Computed values

When Ga2AlN3 (Imm2) (+1% uniaxial strain along [010]) is calculated with PET-OMat-S (machine-learned potential), the average volume per atom is 11.4 Å³/atom. When Ti2CN (P4/mmm) (at 2 GPa) is calculated with DFT (PBEsol), the average volume per atom is 9.5 Å³/atom. We ran PET-MAD-S 1.6 (machine-learned potential) on In2B2N3As (Cm) (at 7.5 GPa) and found that its average volume per atom is 12.1 Å³/atom. When PbGe2SiO8 (P2) is calculated with DFT (PBEsol), the average volume per atom is 10.1 Å³/atom. When GeSi2 (C2/m) (+1.5% uniaxial strain along [100]) is calculated with GFN1-xTB (tight binding), the average volume per atom is 23.0 Å³/atom. Experiment gives unstrained Mn2V2O7 (C2/m) a volume of 12.85 Å³/atom (diffraction). We ran PBE+U on beta-Mn2V2O7 (+3% biaxial strain in the (100) plane) and found that its average volume per atom is 13.6 Å³/atom. When IrCo2Si6 (P-3m1) (at 5 GPa) is calculated with SevenNet-l3i5 (machine-learned potential), the average volume per atom is 13.2 Å³/atom. When Cu2IrGa (Fm-3m) (at 10 GPa) is calculated with DFT (PBEsol), the average volume per atom is 12.3 Å³/atom. When Ba2CoNiTe4 (P4mm) is calculated with DFT (PBEsol), the average volume per atom is 27.9 Å³/atom. When Ga5AlN6 (P3m1) (-2.4% biaxial strain in the (10-10) plane) is calculated with DFT (r2SCAN), the average volume per atom is 10.8 Å³/atom. When InAl5 (P2/m) is calculated with PBE+D3, the average volume per atom is 17.9 Å³/atom. We ran revTPSS on IrPt (Cmmm) and found that its average volume per atom is 14.8 Å³/atom. We ran PET-OMat-S (machine-learned potential) on In5AlAs6 (Cm) (+3% uniaxial strain along [100]) and found that its average volume per atom is 29.0 Å³/atom. When cementite-type Co3C (-1.2% uniaxial strain along [100]) is calculated with MACE-MPA-0 (machine-learned potential), the average volume per atom is 8.9 Å³/atom. In experiments on Mg (P63/mmc), the volume is 23.79 Å³/atom (diffraction). When hcp Mg (started as hcp) is calculated with EAM (force field), the average volume per atom is 22.8 Å³/atom. When SrNi3Si4O12 (C2) is calculated with PBE+U, the average volume per atom is 11.4 Å³/atom. When Cs4HgCdTe2 (R-3m) (-1% biaxial strain in the (0001) plane) is calculated with DFT (PBE), the average volume per atom is 46.9 Å³/atom. When Ni3AuCu2Sn2 (Pm) is calculated with revPBE, the average volume per atom is 15.0 Å³/atom. As measured, HfN (Fm-3m) has a volume of 11.53 Å³/atom (diffraction). When WC-type HfN is calculated with DFT (r2SCAN), the average volume per atom is 11.8 Å³/atom. We ran DFT (PBE) on Hf4Al2CN (P-3m1) and found that its average volume per atom is 16.3 Å³/atom. When MnPtNi6 (Fm-3m) is calculated with DFT (PBEsol), the average volume per atom is 11.3 Å³/atom. When SnHgSeTe (Pmm2) (-2% uniaxial strain along [001]) is calculated with MACE-MPA-0 (machine-learned potential), the average volume per atom is 30.6 Å³/atom. When HfSnSe4 (P-3m1) is calculated with DFT-LDA, the average volume per atom is 24.0 Å³/atom. Experiment gives Nd2CuO4 (I4/mmm) a volume of 13.53 Å³/atom (diffraction). When Nd2CuO4 (Fmmm) is calculated with DFT (PBEsol), the average volume per atom is 12.4 Å³/atom. We ran DFT (PBE) on MgCo2O4 (Pmmn) and found that its average volume per atom is 9.8 Å³/atom. In experiments on HAlO2 (Pnma), the volume is 7.37 Å³/atom (diffraction). When HAlO2 (Pa-3) is calculated with DFT (PBEsol), the average volume per atom is 6.8 Å³/atom. We ran DFT (PBEsol) on Fe5Co3Mn2 (P4/mmm) and found that its average volume per atom is 10.8 Å³/atom. We ran DFT (PBEsol) on Nb2WCrN4 (Amm2) (+2% biaxial strain in the (001) plane) and found that its average volume per atom is 10.2 Å³/atom. When InGaSTe (Pmn2_1) (+1.5% uniaxial strain along [100]) is calculated with PET-OMAD-S (machine-learned potential), the average volume per atom is 25.3 Å³/atom. We ran DFT (r2SCAN) on SnSi5C6 (C2) (at 20 GPa) and found that its average volume per atom is 10.3 Å³/atom. We ran PET-OMat-S (machine-learned potential) on Ru2CoNiSi8 (P4mm) (at 12 GPa) and found that its average volume per atom is 13.2 Å³/atom. When Ti4Nb2C3N3 (Pm) (+0.8% biaxial strain in the (001) plane) is calculated with DFT (r2SCAN), the average volume per atom is 10.4 Å³/atom.